Mn5Pt3Ni4 (Pm)
functional: PET-OMat-S (machine-learned potential)
remark: not the ground state
volume: 13.0 Å³/atom

AlInO3 (P63/mmc), (10-10) surface, 11.3 Å slab
functional: DFT (PBEsol)
ionization energy: 5.63 eV

Rh2O3(II)-type diindium trioxide, (010) surface, 11.0 Å slab
functional: r2SCAN meta-GGA
electron affinity: 5.84 eV
measured: In2O3 (Ia-3): electron affinity 4.5 eV

stishovite (silicon(IV) oxide) (P42/mnm), (001) surface, 6.7 Å slab
functional: r2SCAN+rVV10
electron affinity: 3.99 eV
measured: SiO2 (phase not stated): electron affinity 0.9 eV

C (carbon) (R-3m), isolated sheet, 2-layer slab
functional: optB86b-vdW
remark: doubtful
work function: 4.40 eV
measured: C (graphene, P63/mmc): work function 4.34 eV (monolayer, film)

LaOS (Cmce), (110) surface, 5.4 Å slab
functional: HSE06+D3(BJ)
calculated band gap: 3.18 eV
measured: bulk LaOS (Cmce): band gap 2.56 eV (powder, diffuse reflectance)

rutile tin(IV) oxide, (100) surface, 7.1 Å slab
functional: SevenNet-0 (machine-learned potential)
surface energy: 1.03 J/m2

BiGaNi2 (Pmn21)
functional: DFT (PBE)
density of states within about 0.2 eV of the Fermi level: 0.612 states/eV per atom

N3Sc2Y (Cmcm)
functional: DFT (PBE)
calculated band gap: 0.55 eV

Hf2TaSe6 (P-3m1), Cl substituting for Se (site 2 of 3), 1 in 24
functional: DFT (PBE)
remark: doubtful: it includes the strain energy of another functional's geometry
substitution energy: -0.66 eV

GeSn3 (C2/c), (001) surface, 6.0 Å slab
functional: WC
remark: doubtful
density of states within about 0.2 eV of the Fermi level: 0.469 states/eV per atom

CuPt-ordered AlAs2Ga (R3m), (11-20) surface, 4.1 Å slab
functional: DFT-LDA
remark: doubtful: it includes the strain energy of another functional's geometry
surface energy: 0.69 J/m2

PdPt3Se4S4 (P-1)
functional: DFT (PBEsol)
calculated band gap: 0.59 eV

GeSn (F-43m)
functional: DFT (PBEsol)
volume: 28.8 Å³/atom

δ-iron monoselenide, (10-10) surface, 9.9 Å slab
functional: DFT (PBE)
mean distance to the nearest neighbour: 2.440 Å
distance between the film's outermost nuclei: 8.973 Å
shortest distance between two atoms: 2.274 Å

VSi2 (vanadium disilicide), (0001) surface slab, film thickness ~11 Å
functional: DFT (PBE)
remark: doubtful
density of states within about 0.2 eV of the Fermi level: 0.891 states/eV per atom